First-principles data

Formula & Space group & System & measured & Theory & Remark & Result \\
\hline
rutile tin(IV) oxide & - & - & - & MACE-MPA-0+D3(BJ) (machine-learned potential) & - & lowest zone-center optical phonon frequency (negative if imaginary) 99.12 cm⁻¹ \\
TiNb$_{2}$HfO$_{8}$ & Pm & +2.4% [100] uniaxial strain & - & SevenNet-0 (machine-learned potential) & - & average volume per atom 12 Å³/atom \\
CsLiMoO4 & F-43m & - & - & SevenNet-l3i5 (machine-learned potential) & - & lowest zone-center optical phonon frequency (negative if imaginary) -75.09 cm⁻¹ \\
Cu$_{2}$SrO$_{3}$ & Cmmm & pressurized to 4.5 GPa & - & DFT (PBEsol) & - & lowest zone-center optical phonon frequency (negative if imaginary) 121.4 cm⁻¹ \\
CdHF & F-43m & - & - & GW (G0W0@PBE) & - & theoretical E$_{g}$^dir 3.700 eV \\
Hg$_{3}$K$_{2}$Ge$_{2}$Te$_{8}$ & C2 & - & - & DFT (PBE) & - & d$_{avg}$ (Te site to first-shell neighbours) 2.693 Å \\
Fe$_{9}$Mo$_{3}$Tb & Imm2 & - & - & DFT (PBE) & - & lattice parameter a 4.768 Å; b-axis lattice constant 8.567 Å; c-axis lattice parameter 8.591 Å \\
AlGaPSb & P3m1 & - & - & MACE-MPA-0 (machine-learned potential) & - & single-crystal elastic constant C44 27.19 GPa \\
VLiF$_{4}$ & I4$_{1}$md & +2.4% biaxial strain parallel to (100) & - & DFT (PBE) & - & largest on-site spin moment 1.879 μB \\
titanium(IV) oxide-II & - & -3% biaxial strain parallel to (010) & - & GFN1-xTB (tight binding) & - & elastic strain energy 15.52 meV atom⁻¹; mean biaxial stress (tension positive) -9.316 GPa \\
B20 MnSi & P213 & - & volume = 11.82 Å³/atom (diffraction) & DFT (PBEsol) & - & average volume per atom 11 Å³/atom \\
Pt$_{2}$ThSi$_{2}$ & I4/mmm & -3.6% biaxial strain parallel to (100) & - & r2SCAN meta-GGA & without LO-TO splitting & ω$_{max}$(Γ) 469 cm⁻¹ \\